PBE0@PBE run on TaBiBa₂O₆ [R-3, rhombohedral], +1% biaxial strain in the (0001) plane finished: calculated smallest direct gap = 4.434 eV [experiment: TaBiBa2O6 (R-3): band gap = 3.2 eV (film, 40 nm, optical absorption)]
GW (G0W0@PBE) run on GaAl2As3 [P3m1], on the lattice of GaAl2P3 finished: calculated smallest direct gap = 2.590 eV
HSE06 run on AlIn₇P₆Sb₂ [Pm, monoclinic] finished: calculated smallest direct gap = 0.381 eV
SCAN run on CdMgZn2Se4 [P-42m], +2.4% biaxial strain in the (110) plane finished: calculated smallest direct gap = 1.427 eV